formula; space group; theory; luminescence energy of divalent manganese [eV]
B2F6H2Mg; P-3; a hybrid's calculation of manganese's light (HSE06 ΔSCF on r2SCAN+U's structure, scaled to measurement); 2.29